N12 run on GaNbO4 (space group F-43m), uniaxial strain ε = -0.75% along [110] finished: cell volume per atom = 24 Å3/atom [experiment: unstrained GaNbO4 (C2): volume = 12.59 Å³/atom (diffraction)]
HSE06+D3 run on ordered AlSeCl0.5Br0.5 (space group Cm) finished: cell volume per atom = 30 Å3/atom
DFT (r2SCAN) run on NiRu2Al3 (space group P-3m1) finished: cell volume per atom = 13 Å3/atom
r²SCAN+rVV10 run on ScTiPt4Al2 (space group P4/mmm) finished: cell volume per atom = 16 Å3/atom
PET-OMat-S (machine-learned potential) run on Pb3Ge3Si2 (space group Pmm2) finished: cell volume per atom = 30 Å3/atom
rVV10 run on Zr2TiS3Se3 (space group R3) finished: cell volume per atom = 23 Å3/atom
DFT-LDA run on KAlSiO4 (space group I-4) finished: cell volume per atom = 15 Å3/atom [experiment: KAlSiO4 (P63): volume = 14.35 Å³/atom (diffraction)]
rVV10 run on 2H-TaS2 (space group P6_3/mmc), uniaxial strain ε = +3% along [11-20] finished: cell volume per atom = 20 Å3/atom [experiment: unstrained TaS2 (P63/mmc): volume = 19.18 Å³/atom (diffraction)]